DFT results

MS2 predicts that Rb2Zn3(SeO3)4 (space group P21/c) has an atomic volume of 17.7 Å3/atom. Experimentally, it has a volume of 17.32 Å³/atom (293 K, diffraction).
PBE predicts that europium manganite (EuMnO<sub>3</sub>) (space group Pnma, No. 62) has an atomic volume of 11.4 Å3/atom. In experiments on it, the volume is 11.67 Å³/atom (diffraction).
PBEsol predicts that chalcopyrite AgFeSe<sub>2</sub> has an atomic volume of 22.6 Å3/atom.
vdW-DF3-opt2 gives cubic Laves phase NbCr<sub>2</sub> an atomic volume of 13.7 Å3/atom. In the lab, it shows a volume of 14.13 Å³/atom (diffraction).
rev-vdW-DF2 gives iridium(IV) selenide (IrSe<sub>2</sub>) (space group Pnma, No. 62) an atomic volume of 19.9 Å3/atom. As measured, IrSe2 (Pnma) has a volume of 19.35 Å³/atom (diffraction).
MACE-MPA-0 (a learned potential that was trained on PBE), at its own relaxed structure and not DFT's gives osmium tetraoxide (OsO<sub>4</sub>) (space group C2/c, No. 15) an atomic volume of 21.4 Å3/atom. In the lab, OsO4 (C2) shows a volume of 16.43 Å³/atom (diffraction).
revTPSS predicts that CeS (space group Fm-3m) has an atomic volume of 22.6 Å3/atom. In experiments on CeS (Fm-3m), the volume is 24.11 Å³/atom (diffraction).
LAK predicts that GdIn3 (space group Pm-3m) has an atomic volume of 26.6 Å3/atom.
PBEsol predicts that cadmium telluromolybdate (CdMoTeO<sub>6</sub>) (space group P-42<sub>1</sub>m, No. 113) has an atomic volume of 13.9 Å3/atom. Experimentally, it has a volume of 14.05 Å³/atom (diffraction).
optB86b-vdW predicts that CsGdCdSe3 (space group Cmcm) has an atomic volume of 31.4 Å3/atom. As measured, CsGdCdSe3 (Cmcm) has a volume of 31.48 Å³/atom (153 K, diffraction).
PBE gives Pd<sub>2</sub>MnSn (space group Fm-3m, No. 225) an atomic volume of 16.6 Å3/atom. Experiment gives it a volume of 16.25 Å³/atom (diffraction).
vdW-DF2 predicts that dilead trioxide (Pb<sub>2</sub>O<sub>3</sub>) (space group P2<sub>1</sub>/c, No. 14) has an atomic volume of 17.4 Å3/atom. In experiments on it, the volume is 15.28 Å³/atom (diffraction).